Computed values

Task: estimate the rSCAN result for GaAl2P3 in I-4m2, #119 (-2% equibiaxial strain in (100)).
Answer: calculated minimum direct band gap 1.928 eV

Task: estimate the DFT-PBEsol result for MnCo6Pt in P4/mmm, #123 (+2% [110] uniaxial strain) (remark: doubtful).
Answer: volume 11.1 A^3/atom

Task: estimate the DFT-PBEsol result for MoMn in R-3m (remark: not the ground state).
Answer: volume 13.2 A^3/atom

Q: What does PBE+D3(BJ) give for CuC5N3H4S in P21, #4?
A: The a-axis length is 3.737 Å, the b-axis lattice constant is 10.56 Å, the lattice constant c is 8.164 Å, the mass per unit volume is 2.103 g/cc, the avg. NN distance r_NN is 1.234 Å and the lattice angle β of the conventional cell is 98.39 deg.

Q: What does DFT-PBEsol give for MnFePtNi5 in P4/mmm, #123 (-1% equibiaxial strain in (100))?
A: The density of states within about 0.2 eV of the Fermi energy is 0.816 states/eV per atom, the spin polarisation of the electronic states near the Fermi level is -26.72 %, the maximum local spin moment is 3.152 Bohr magnetons, the strain energy per atom is 2.297 meV/atom and the mean biaxial stress (tension positive) is -2.963 GPa.

Task: estimate the DFT-r2SCAN result for Cu2InGaO4 in C2/m, #12 ([001] axis strained by +2%, remaining dimensions unchanged).
Answer: average electron effective mass 0.47 m_e

Task: estimate the CHGNet 0.3.0 (machine-learned potential) result for ZnIn in P-6m2, #187.
Answer: frequency of the lowest Γ-point optical mode (negative values denote imaginary frequencies) 43.59 1/cm

Task: estimate the DFT-PBE result for Pb3Mg3Sb2WO14 in P321, #150.
Answer: volume 15.9 A^3/atom

Task: estimate the DFT-PBEsol result for Ba2ZrPbO6 in P4/mmm, #123.
Answer: average electron effective mass 0.20 m_e

Task: estimate the GFN1-xTB (tight binding) result for carborundum in I-4m2, #119.
Answer: density of states within about 0.2 eV of the Fermi energy 0.319 states/eV per atom

Q: What does DFT-PBEsol give for RuCo2Ni2Si10 in R3m (at 1.5 GPa)?
A: The a-axis length is 3.770 Å, the lattice constant c is 47.50 Å, the mass per unit volume is 5.258 g/cc, the avg. NN distance r_NN is 2.293 Å, the shortest Ni–neighbor distance in the first coordination shell is 2.297 Å and the maximum distance from Ni to its first-shell neighbors is 2.385 Å.

Task: estimate the LDA+SOC result for vacancy-ordered double perovskite cesium hexabromoplatinate(IV) in Fm-3m, #225.
Answer: calculated minimum direct band gap 1.183 eV
In experiments on it, the optical gap is 1.88 eV (powder).

Q: What does DFT-PBE give for SbY3O6 in R3 (remark: doubtful)?
A: The average electron effective mass is 1.68 m_e.

Task: estimate the WC result for Li2SeO in P63mc, #186.
Answer: volume 13.5 A^3/atom

Task: estimate the DFT-r2SCAN result for wurtzite SiGe (+3.6% equibiaxial strain in (0001)).
Answer: strain component in the direction normal to (0001) -0.762 %

Q: What does DFT (LDA) give for Si2GeN4 in P21/m, #11?
A: The harmonic mean of the directional hole effective masses is 1.129 m_e.

Task: estimate the PW91 result for alpha-trimagnesium diantimonide (-3% equibiaxial strain in (10-10)).
Answer: strain energy per atom 10.99 meV/atom and mean biaxial stress (tension positive) -2.260 GPa

Task: estimate the DFT-PBE result for Ti5Al2C3 in R-3m, #166 (+1% [0001] uniaxial strain).
Answer: calculated band gap E_g 0.00 eV

Q: What does DFT-PBE give for Hf3SnO8 in P-43m, #215?
A: The mass per unit volume is 9.645 g/cc, the avg. NN distance r_NN is 2.073 Å, the a-axis length is 5.126 Å and the average nearest-neighbor distance at the 4-coordinate Sn site is 1.994 Å.

Task: estimate the DFT-PBE result for GeZrSi2O8 in I-4m2, #119.
Answer: harmonic mean of the directional hole effective masses 1.992 m_e

Q: What does r²SCAN+rVV10 give for ZrTiSn2S8 in P2/m (on the lattice of ZrTiSn2Se8)?
A: The density of states within about 0.4 eV of the Fermi energy is 0.119 states/eV per atom.

Q: What does optB88-vdW give for IrSi2 in Fm-3m, #225 (+2.4% [001] uniaxial strain)?
A: The frequency of the lowest Γ-point optical mode (negative values denote imaginary frequencies) is 237.5 1/cm.

Task: estimate the PBE+D3(BJ) result for AuCuBr2 in P-4m2, #115 (cell parameters taken from AgCuBr2).
Answer: avg. NN distance r_NN 2.685 Å and average nearest-neighbor distance at the 8-coordinate Au site 2.770 Å

Q: What does LDA (VWN) give for hcp Al in P63/mmc (started as hcp)?
A: The density of states within about 0.2 eV of the Fermi energy is 0.433 states/eV per atom.

Q: What does DFT-PBE give for Rb2PbSeSO6 in R-3m, #166?
A: The average electron effective mass is 0.48 m_e.

Task: estimate the PBE+D3 result for AlGa3O6 in R3, #146.
Answer: harmonic mean of the directional hole effective masses 1.520 m_e

Q: What does rSCAN give for Rb2BaZnF6 in P4/mmm, #123?
A: The average electron effective mass is 0.56 m_e.

Q: What does DFT-PBEsol give for TaNb3C4 in Pmm2, #25 (cell parameters taken from TaNb3N4)?
A: The density of states within about 0.4 eV of the Fermi energy is 0.265 states/eV per atom.

Task: estimate the SCC-DFTB (tight binding) result for 4H diamond (C) in P63/mmc (+0.8% uniaxial strain along [0001]).
Answer: volume 5.7 A^3/atom
Experimentally, unstrained C (Fd-3m) has a volume of 5.67 Å³/atom (323 K, diffraction).

Q: What does MACE-MPA-0+D3(BJ) (machine-learned potential) give for Hf3SiO8 in P-43m?
A: The formation energy from the elements is -3.58 eV per atom.

Task: estimate the LDA+U result for KCuH2Te2 in Pm, #6 (cell parameters taken from KNaH2Te2).
Answer: harmonic mean of the directional hole effective masses 0.594 m_e

Task: estimate the DFT-PBE result for Er4CoCd in F-43m.
Answer: volume 24.5 A^3/atom